Compound & Symmetry & Method & Result & lab value \\
\hline
Zr2Be2I & P-6m2 & DFT-r2SCAN & formation energy -0.4 eV atom⁻¹ & - \\
CuIn5S8 thiospinel & - & DFT-HSE06 & calculated VBM–CBM gap 1.1 eV & CuIn5S8 (alloy, Fd-3m): band gap 1.3 eV (optical absorption) \\
cubic Cs2PdF6 & No. 225 & DFT-r2SCAN & calculated VBM–CBM gap 2.8 eV & - \\
monoclinic LiLa2FeO6 & No. 12 & r2SCAN+U & highest magnetic moment on any atom 2.65 μ_B; μ0M 0.00 T; E(lowest non-FM order) − E(FM) -9.2 meV per magnetic atom & - \\